Computed values

[r²SCAN] beryllium hydride (space group I-42d), uniaxially strained by -3.6% along [100]: lattice constant c = 6.111 Å, density = 0.782 g/cm³, mean distance to the nearest neighbour = 1.422 Å, shortest distance from H to its first shell of neighbours = 1.420 Å, longest distance from H to its first shell of neighbours = 1.427 Å, mean transverse strain = 0.226 %; vs expt.: unstrained BeH2 (amorphous): density 0.65 g/cm³ (298 K)
[r2SCAN+rVV10] FeC2N2S2 (space group C2/m), +1.5% uniaxial strain along [100] (remark: not the ground state; doubtful: two programs disagree under rVV10): lattice constant c = 6.076 Å; vs expt.: FeC2N2S2 (C2/m): a = 10.63, b = 3.742, c = 6.168 Å (10 K, neutron powder diffraction, on the paper's own axes)